{"compound": "KCaNb2O6", "space_group": "Cmmm, #65", "method": "SevenNet-0 (machine-learned potential)", "cell volume per atom [Å³/atom]": 13}
{"compound": "KSnAs", "space_group": "P6_3mc, #186", "system": "biaxially strained by -2% in the (10-10) plane", "method": "GW (G0W0 from PBEsol)", "theoretical energy band gap [eV]": 0.5, "measured": "unstrained KSnAs (P63mc): optical gap = 0.65 eV (from a Tauc plot for an indirect gap, at an unstated temperature, by diffuse reflectance)"}
{"compound": "VTiMoS6", "space_group": "P3m1, #156", "system": "lattice fixed to that of WTiMoS6", "method": "rVV10", "remark": "doubtful: the average over energy may be far from the value at the Fermi level itself, and can even change the other way", "electronic density of states near the Fermi level (within about 0.2 eV) [states/eV per atom]": 0.357}
{"compound": "LiNbIrAl", "space_group": "F-43m, #216", "method": "DFT-HSE06", "formation energy per atom [eV/atom]": -0.8}
{"compound": "Co7Sn", "space_group": "Fm-3m, #225", "method": "DFT-PBEsol", "spin polarization P close to the Fermi level [%]": -67.43, "arithmetic mean of the Voigt and Reuss shear moduli [GPa]": 82.89, "isotropic Young's modulus in the Voigt–Reuss–Hill (VRH) scheme [GPa]": 219.2, "elastic stiffness constant C11 [GPa]": 265.7, "elastic stiffness constant C12 [GPa]": 175.0, "elastic stiffness constant C44 [GPa]": 124.1}
{"compound": "NiAg2Sn4", "space_group": "C2/m, #12", "method": "PET-OMat-S (machine-learned potential)", "bulk modulus K [GPa]": 66}
{"compound": "Pt2HfGe2", "space_group": "I4/mmm, #139", "method": "MS2", "electronic density of states near the Fermi level (within about 0.2 eV) [states/eV per atom]": 0.443}
{"compound": "Fe4Ir2GaGe", "space_group": "P-4m2, #115", "method": "DFT-PBEsol", "total magnetic moment per atom [μB/atom]": 1.2}
{"compound": "PdCrSe4", "space_group": "P2/m", "method": "PBEsol+SOC", "total magnetic moment per atom [μB/atom]": 0.4}
{"compound": "Ca3SiO", "space_group": "Imma, #74", "system": "+2% [100] uniaxial strain, lateral dimensions fixed", "method": "MS-B86bl", "theoretical energy band gap [eV]": 0.5, "measured": "unstrained Ca3SiO (Imma): band gap = 0.87 eV (powder, diffuse reflectance)"}
{"compound": "RhIn2", "space_group": "Fm-3m, #225", "method": "r2SCAN+D3(BJ)-ATM", "formation energy per atom [eV/atom]": -0.4}
{"compound": "Ti3Ag3Pt2", "space_group": "R-3m, #166", "method": "SevenNet-l3i5 (machine-learned potential)", "cell volume per atom [Å³/atom]": 17}